Computed values

rhombohedral KO3Ta (R-3, no. 148)
functional: DFT-PBEsol
volume: 15 Å³/atom
experiment: KO3Ta (Pm-3m): volume 12.69 Å³/atom (298 K, diffraction)

rhombohedral Au20Cu14Pt (R3, no. 146)
functional: DFT-r2SCAN
lattice constant a: 7.553 Å
lattice constant c: 32.59 Å

tetragonal AuNbZr2 (P4/mmm, no. 123), neutral Au_Nb, 32-atom host supercell
functional: DFT-r2SCAN
density of states within about 0.4 eV of the Fermi level: 0.990 states/eV per atom

γ-MnO2 (C2/m, no. 12), (001) facet, thickness t = 15.0 Å
functional: DFT-PBEsol
remark: not the ground state; doubtful
work function: 6.7 eV
experiment: MnO2 (β, P42/mnm): work function 5.38 eV (pyrolytic, n-type, high vacuum after heat treatment)

monoclinic Ge7Si6Sn (Cm, no. 8), C_Ge (site 7 of 7), 1-in-21 replacement
functional: DFT (LDA)
calculated gap between filled and empty levels: 0.184 eV
calculated widest gap near the Fermi level: 0.258 eV

hexagonal CoS, (10-10) facet, thickness t = 5.7 Å
functional: PBEsol+DMFT
largest lasting moment of a d shell in the paramagnet: 0.337 μB
largest instantaneous moment of a d shell: 1.482 μB
mass enhancement of the quasiparticles: 1.576

orthorhombic Nb2S8WZr (Pmm2, no. 25)
functional: r²SCAN+D3(BJ)
lattice constant a: 3.343 Å
lattice constant b: 12.21 Å
lattice constant c: 5.807 Å
density: 5.024 g/cm³
mean distance to the nearest neighbour: 2.454 Å
mean distance from Zr to its 6 nearest neighbours: 2.537 Å

trigonal MoN (P3m1, no. 156), vanadium at the Mo position, 1-in-18 replacement
functional: DFT-HSE06
remark: doubtful: the cell isn't fully relaxed
density of states within about 0.4 eV of the Fermi level: 0.439 states/eV per atom